## β-ErH2, +2% biaxial strain in the (110) plane
HSE06 results
density of states within about 0.2 eV of the Fermi level: 0.181 states/eV per atom
spin polarisation near the Fermi level: -6.03 %
largest spin moment on one atom: 2.974 μB
experiment: unstrained ErH2 (Fm-3m): ordered moment 2.75 μB (powder, for Er, 166Er Mössbauer hyperfine field)

## Al4B2As3Sb3 [P3m1]
r2SCAN results
lowest optical phonon at the zone centre (negative if imaginary): 36.51 cm⁻¹

## K2PbSe2O8 [R-3m]
rVV10 results
calculated band gap: 3.61 eV

## HfZr5Ga3N3 [Cm]
LDA results
density of states within about 0.4 eV of the Fermi level: 0.387 states/eV per atom

## K2Cu2SSe [Amm2]
PBEsol results
calculated smallest direct gap: 1.469 eV

## MgHg3S2Te2 [Pm]
HSE06 results
calculated smallest direct gap: 0.421 eV

## WTi2SiC4 [P3m1]
PET-OMat-S (machine-learned potential) results
remark: without LO-TO splitting
top optical phonon: 772 cm-1

## HgCl2 [P3m1], on the lattice of HgBr2
rVV10 results
remark: without LO-TO splitting
top optical phonon: 183 cm-1

## TaP2 [P-1]
HISS results
volume: 15.6 Å³/atom

## TiIr5 [Cmmm]
HSE06 results
energy of formation: -0.54 eV/atom

## TaP [I4_1md], -1.6% biaxial strain in the (001) plane
MACE-MPA-0 (machine-learned potential) results
remark: without LO-TO splitting
top optical phonon: 345 cm-1
experiment: unstrained TaP (non-centrosymmetric body-centred tetragonal (NbAs type), I41md): highest zone-centre phonon 410.9 cm⁻¹ (single crystal, 300 K, polarized micro-Raman)

## GaVO4 [Cmcm]
r2SCAN results
energy of formation: -2.36 eV/atom

## La2ZnAl3 [R-3m]
PBEsol results
elastic constant C33: 121.1 GPa
elastic constant C44: 41.05 GPa
Poisson's ratio (Hill average): 0.246
longitudinal speed of sound in a polycrystal: 4.807 km/s
transverse speed of sound in a polycrystal: 2.789 km/s
elastic Debye temperature: 332.6 K

## ZrNbCSi [P-3m1]
HSE06 results
density of states within about 0.2 eV of the Fermi level: 0.290 states/eV per atom

## AgLaF4 [P4/mmm]
LDA results
volume: 14.9 Å³/atom

## TaAl [P2_1/m]
r2SCAN results
mean distance from the Ta site to its 12 nearest neighbours: 2.896 Å